Relaxed structures from a DFT study of interstitial P in Cu2O (Pn-3m)

They can include metastable forms and reference structures, such as a clean host or a free molecule. Learned potentials proposed many of the starting structures, and made any amorphous part.

A periodic cell (36 Cu, 18 O and 1 P atoms, charge +3), relaxed in r2SCAN:
55
Lattice="0 -4.2466 -8.4931 -8.4931 0 4.2466 -4.2466 8.4931 0" pbc="T T T"
O -3.188 1.029 -7.469
Cu -4.244 -2.128 -6.361
Cu -2.147 -0.046 -6.394
Cu -4.251 2.072 -6.392
Cu -6.335 4.264 -6.382
O -1 -1.088 -5.403
O -5.416 -1.185 -5.294
O -5.342 3.106 -5.338
O -9.541 3.219 -5.257
Cu -8.696 0.16 -4.528
P -8.482 -2.123 -4.254
Cu -2.106 -2.079 -4.303
Cu -4.31 -0.103 -4.28
Cu -6.377 1.987 -4.308
Cu -4.392 4.299 -4.323
Cu -2.089 1.919 -4.194
Cu -10.61 2.128 -4.234
Cu -8.454 4.283 -4.214
Cu -6.169 -2.327 -4.041
Cu -12.54 4.075 -3.97
O -7.465 0.87 -3.329
O -3.301 0.99 -3.18
O -7.361 5.341 -3.19
O -11.34 5.024 -2.825
Cu -6.328 -0.057 -2.194
Cu -4.37 6.601 -2.163
Cu -2.168 0.044 -2.062
Cu -8.368 1.881 -2.091
Cu -4.329 2.1 -2.124
Cu -6.37 4.246 -2.098
Cu -8.399 6.395 -2.106
Cu -8.285 -2.268 -1.94
Cu -10.287 3.953 -1.832
O -5.189 -0.982 -1.07
O -5.371 3.136 -1.024
O -5.276 7.614 -0.926
O -9.257 2.862 -0.809
Cu -2.309 2.309 -0.204
Cu -10.648 6.58 -0.062
Cu -8.513 0.001 0.003
Cu -4.163 0.095 0.031
Cu -4.286 4.205 0.002
Cu -6.402 2.074 0.082
Cu -8.327 4.19 0.069
Cu -6.349 6.491 0.061
O -11.966 5.632 0.801
O -3.07 1.177 1.058
O -7.389 5.382 1.101
O -7.506 1.064 1.165
Cu -10.95 4.54 1.837
Cu -8.721 2.252 1.925
Cu -6.395 4.218 2.139
Cu -6.363 0.016 2.161
Cu -8.48 6.421 2.158
O -9.9 3.457 2.821

A periodic cell (36 Cu, 18 O and 1 P atoms, charge +2, atomic moments summing to 0.9 μB), relaxed in r2SCAN:
55
Lattice="0 -4.2466 -8.4931 -8.4931 0 4.2466 -4.2466 8.4931 0" pbc="T T T"
O -3.187 1.028 -7.47
Cu -4.247 -2.129 -6.359
Cu -2.123 -0.039 -6.408
Cu -4.26 2.058 -6.387
Cu -6.351 4.254 -6.373
O -0.978 -1.084 -5.414
O -5.413 -1.184 -5.298
O -5.356 3.087 -5.334
O -9.542 3.219 -5.257
Cu -8.732 0.154 -4.532
Cu -2.088 -2.083 -4.323
Cu -4.323 -0.102 -4.276
Cu -6.404 1.975 -4.312
Cu -4.42 4.298 -4.331
P -8.492 -2.128 -4.249
Cu -2.106 1.911 -4.192
Cu -10.611 2.129 -4.234
Cu -8.453 4.283 -4.212
Cu -6.186 -2.341 -4.036
Cu -12.509 4.077 -3.958
O -7.487 0.858 -3.331
O -3.309 0.979 -3.17
O -7.351 5.351 -3.2
O -11.318 4.987 -2.78
Cu -6.327 -0.07 -2.213
Cu -4.38 6.598 -2.167
Cu -4.146 -2.091 -2.114
Cu -8.359 1.888 -2.085
Cu -4.342 2.092 -2.12
Cu -6.372 4.25 -2.104
Cu -2.163 0.057 -2.039
Cu -8.255 -2.274 -1.937
Cu -10.244 3.945 -1.79
O -5.179 -0.973 -1.075
O -5.382 3.14 -1.026
O -5.255 7.623 -0.919
O -9.233 2.838 -0.768
Cu -2.306 2.319 -0.211
Cu -10.634 6.584 -0.067
Cu -8.508 0.002 0.003
Cu -4.156 0.093 0.036
Cu -4.287 4.208 -0.005
Cu -6.404 2.081 0.093
Cu -8.309 4.194 0.079
Cu -6.328 6.502 0.065
O -11.991 5.655 0.764
O -3.078 1.176 1.067
O -7.378 5.399 1.098
O -7.516 1.068 1.17
Cu -10.984 4.541 1.785
Cu -8.737 2.255 1.932
Cu -6.374 4.229 2.127
Cu -6.373 0.018 2.167
Cu -8.477 6.428 2.151
O -9.921 3.489 2.778

A periodic cell (36 Cu, 18 O and 1 P atoms, charge +3), relaxed in HSE06:
55
Lattice="0 -4.2466 -8.4931 -8.4931 0 4.2466 -4.2466 8.4931 0" pbc="T T T"
Cu -4.169 3.981 -8.395
O -3.175 1.037 -7.469
Cu -4.246 -2.13 -6.367
Cu -6.362 0.012 -6.36
Cu -2.145 0.002 -6.367
Cu -4.223 2.104 -6.412
Cu -6.375 4.225 -6.373
O -5.276 3.169 -5.36
O -5.289 -1.046 -5.316
O -1.082 -1.042 -5.305
O -9.565 3.201 -5.267
Cu -4.224 0.017 -4.253
Cu -8.567 0.256 -4.335
Cu -6.319 2.131 -4.254
Cu -4.271 4.264 -4.296
P -8.492 -2.127 -4.243
Cu -2.138 -2.1 -4.237
Cu -10.617 2.119 -4.245
Cu -8.493 4.259 -4.219
Cu -6.113 -2.192 -4.14
O -7.389 1.079 -3.191
O -3.179 1.068 -3.161
O -7.428 5.314 -3.178
O -7.382 -3.238 -3.133
Cu -6.343 0.013 -2.122
Cu -2.146 -0.022 -2.115
Cu -8.431 2.107 -2.087
Cu -4.239 2.131 -2.118
Cu -6.367 4.243 -2.128
Cu -8.498 6.352 -2.128
Cu -4.31 6.38 -2.148
Cu -10.54 4.202 -2.025
Cu -8.412 -2.216 -1.864
O -5.311 -1.081 -1.081
O -5.309 3.176 -1.074
O -9.487 3.121 -0.986
O -5.351 7.407 -1.044
Cu -2.38 2.185 -0.102
Cu -8.487 -0.001 0.002
Cu -4.268 -0.029 0.014
Cu -10.586 2.096 0.043
Cu -6.346 2.096 -0.011
Cu -4.244 4.227 -0.029
Cu -10.65 6.39 -0.037
Cu -6.422 6.353 0.016
Cu -8.473 4.221 0.059
O -11.75 5.366 0.994
O -7.402 1.045 1.064
O -3.201 1.035 1.075
O -7.463 5.312 1.12
Cu -8.564 2.214 1.876
Cu -10.687 4.286 2.027
Cu -6.342 -0.004 2.124
Cu -8.515 6.379 2.171
O -9.603 3.231 3.141

A periodic cell (36 Cu, 18 O and 1 P atoms, charge +2, net moment 1 μB), relaxed in HSE06 with forces of up to 0.11 eV/Å left:
55
Lattice="0 -4.2466 -8.4931 -8.4931 0 4.2466 -4.2466 8.4931 0" pbc="T T T"
Cu -4.123 4.002 -8.402
O -3.142 1.013 -7.459
Cu -4.248 -2.124 -6.369
Cu -6.36 0.031 -6.363
Cu -2.108 -0.028 -6.364
Cu -4.201 2.083 -6.416
Cu -6.382 4.211 -6.382
O -5.261 3.16 -5.383
O -1.042 -1.082 -5.312
O -5.27 -1.022 -5.329
O -9.586 3.22 -5.276
P -8.503 -2.11 -4.254
Cu -8.605 0.272 -4.329
Cu -6.315 2.137 -4.282
Cu -4.276 4.266 -4.315
Cu -6.124 -2.206 -4.184
Cu -2.12 -2.121 -4.247
Cu -4.215 0.015 -4.243
Cu -10.612 2.119 -4.243
Cu -2.102 2.057 -4.181
Cu -8.5 4.266 -4.229
O -7.384 1.099 -3.214
O -7.419 5.308 -3.185
O -7.314 -3.286 -3.087
O -3.191 1.051 -3.121
Cu -6.339 0.026 -2.157
Cu -4.321 6.387 -2.154
Cu -2.146 -0.03 -2.074
Cu -8.412 2.098 -2.082
Cu -4.257 2.127 -2.093
Cu -6.371 4.248 -2.118
Cu -8.489 6.358 -2.142
Cu -10.495 4.154 -2.012
Cu -8.354 -2.225 -1.892
O -5.311 -1.069 -1.109
O -5.324 3.185 -1.054
O -9.474 3.075 -0.954
O -5.333 7.401 -1.018
Cu -2.386 2.199 -0.069
Cu -10.643 6.412 -0.05
Cu -8.494 -0.007 0.005
Cu -4.285 -0.027 0.006
Cu -6.371 2.113 0.008
Cu -4.236 4.22 -0.011
Cu -6.414 6.356 0.034
Cu -8.466 4.214 0.062
O -11.766 5.391 0.966
O -3.231 1.016 1.084
O -7.444 1.067 1.071
O -7.478 5.326 1.122
Cu -8.614 2.224 1.891
Cu -10.738 4.316 2.025
Cu -6.376 0.011 2.12
Cu -8.533 6.4 2.163
O -9.65 3.278 3.102

A periodic cell (36 Cu, 18 O and 1 P atoms, charge +3), relaxed in DD-RSH-CAM:
55
Lattice="0 -4.2466 -8.4931 -8.4931 0 4.2466 -4.2466 8.4931 0" pbc="T T T"
Cu -4.203 3.947 -8.434
O -3.156 1.042 -7.462
Cu -4.244 -2.128 -6.368
Cu -2.141 0.005 -6.352
Cu -4.201 2.123 -6.422
Cu -6.391 4.224 -6.398
Cu -6.345 0.014 -6.336
O -5.245 3.213 -5.396
O -5.224 -0.997 -5.308
O -1.111 -1.042 -5.271
O -9.582 3.197 -5.273
Cu -8.534 0.288 -4.298
Cu -6.279 2.184 -4.267
Cu -4.241 4.277 -4.312
Cu -6.081 -2.154 -4.162
P -8.493 -2.129 -4.241
Cu -2.173 -2.107 -4.218
Cu -4.17 0.062 -4.23
Cu -10.616 2.12 -4.244
Cu -8.52 4.251 -4.219
O -7.454 -3.174 -3.225
O -7.355 1.153 -3.188
O -7.458 5.292 -3.17
O -3.125 1.1 -3.118
Cu -4.314 6.334 -2.155
Cu -6.355 0.036 -2.145
Cu -2.137 -0.045 -2.094
Cu -8.426 2.151 -2.085
Cu -4.205 2.158 -2.106
Cu -10.59 4.244 -2.07
Cu -6.368 4.244 -2.124
Cu -8.532 6.328 -2.137
Cu -8.447 -2.208 -1.846
O -5.365 -1.11 -1.123
O -5.279 3.197 -1.077
O -5.385 7.33 -1.051
O -9.523 3.162 -1.014
Cu -2.41 2.146 -0.082
Cu -10.672 6.365 -0.054
Cu -4.319 -0.072 -0.011
Cu -8.49 0 0.003
Cu -6.316 2.103 -0.027
Cu -4.218 4.235 -0.025
Cu -6.461 6.298 0.027
Cu -10.561 2.122 0.061
Cu -8.499 4.207 0.072
O -7.376 1.041 1.031
O -11.711 5.326 1.019
O -3.264 0.988 1.066
O -7.494 5.268 1.157
Cu -8.531 2.203 1.859
Cu -6.348 -0.01 2.11
Cu -10.639 4.242 2.07
Cu -8.537 6.361 2.182
O -9.53 3.167 3.229

A periodic cell (36 Cu, 18 O and 1 P atoms, charge +2, net moment 1 μB), relaxed in DD-RSH-CAM with forces of up to 0.11 eV/Å left:
55
Lattice="0 -4.2466 -8.4931 -8.4931 0 4.2466 -4.2466 8.4931 0" pbc="T T T"
O -3.146 1.011 -7.457
Cu -4.249 -2.127 -6.374
Cu -2.065 -0.066 -6.411
Cu -4.232 2.047 -6.4
Cu -6.412 4.293 -6.443
Cu -6.327 -0.025 -6.308
O -0.946 -1.124 -5.39
O -5.378 3.105 -5.423
O -5.334 -1.181 -5.262
O -9.589 3.228 -5.286
Cu -8.728 0.149 -4.602
Cu -4.461 4.287 -4.365
Cu -2.083 -2.119 -4.307
Cu -6.444 2.062 -4.348
P -8.54 -2.149 -4.235
Cu -4.294 -0.098 -4.23
Cu -10.61 2.118 -4.247
Cu -8.449 4.258 -4.24
Cu -2.095 1.871 -4.123
Cu -6.155 -2.379 -3.978
Cu -12.481 4.076 -3.876
O -7.549 0.946 -3.391
O -7.371 5.323 -3.191
O -3.278 0.937 -3.102
O -11.298 4.888 -2.633
Cu -6.375 -0.025 -2.281
Cu -4.37 6.589 -2.173
Cu -8.359 1.927 -2.06
Cu -4.353 2.073 -2.147
Cu -6.356 4.22 -2.14
Cu -8.393 6.39 -2.107
Cu -2.122 0 -1.978
Cu -8.226 -2.302 -1.925
Cu -10.255 3.861 -1.622
O -5.227 -0.968 -1.141
O -5.34 3.148 -1.049
O -5.194 7.556 -0.85
O -9.183 2.792 -0.638
Cu -2.314 2.374 -0.266
Cu -10.657 6.604 -0.112
Cu -8.478 -0.009 -0.001
Cu -4.224 0.096 -0.025
Cu -4.285 4.242 -0.016
Cu -6.388 2.079 0.053
Cu -8.267 4.21 0.12
Cu -6.311 6.466 0.111
O -12.041 5.687 0.679
O -3.145 1.218 0.963
O -7.535 1.114 1.153
O -7.359 5.399 1.172
Cu -11 4.615 1.683
Cu -8.731 2.299 1.941
Cu -6.42 0.069 2.184
Cu -8.498 6.451 2.151
O -9.972 3.562 2.691

A periodic cell (36 Cu and 18 O atoms), relaxed in HSE06:
54
Lattice="0 -4.2466 -8.4931 -8.4931 0 4.2466 -4.2466 8.4931 0" pbc="T T T"
O -3.162 1.034 -7.44
Cu -4.248 -2.122 -6.372
Cu -6.379 0.012 -6.364
Cu -2.104 -0.025 -6.376
Cu -4.223 2.103 -6.389
Cu -6.363 4.236 -6.383
O -5.307 -1.051 -5.318
O -1.039 -1.079 -5.315
O -9.572 3.208 -5.301
O -5.284 3.174 -5.339
Cu -6.356 -2.116 -4.251
Cu -8.5 0.003 -4.257
Cu -6.351 2.123 -4.272
Cu -4.244 4.254 -4.273
Cu -2.108 -2.126 -4.247
Cu -4.24 -0.001 -4.245
Cu -10.613 2.121 -4.246
Cu -2.113 2.103 -4.223
Cu -12.724 4.246 -4.233
Cu -8.497 4.259 -4.241
O -7.393 -3.194 -3.183
O -7.421 1.068 -3.212
O -3.185 1.051 -3.163
O -7.423 5.315 -3.185
Cu -8.468 -2.139 -2.131
Cu -4.246 -2.122 -2.127
Cu -6.364 0.007 -2.147
Cu -2.126 -0.007 -2.095
Cu -8.471 2.111 -2.12
Cu -4.252 2.12 -2.115
Cu -10.585 4.226 -2.111
Cu -6.371 4.247 -2.124
Cu -4.266 6.378 -2.126
O -5.314 -1.058 -1.076
O -5.32 3.181 -1.061
O -9.538 3.152 -1.043
O -5.31 7.427 -1.033
Cu -8.492 -0.002 0.002
Cu -4.257 -0.002 0.001
Cu -6.386 2.125 0.001
Cu -2.134 2.118 0.004
Cu -8.499 4.233 0.022
Cu -4.241 4.233 -0.006
Cu -10.631 6.38 -0.018
Cu -6.384 6.371 0.02
O -11.699 5.328 1.047
O -7.451 1.076 1.07
O -3.19 1.054 1.067
O -7.456 5.319 1.081
Cu -6.384 0.021 2.129
Cu -8.514 2.137 2.132
Cu -10.646 4.259 2.115
Cu -8.513 6.388 2.136
O -9.585 3.195 3.186
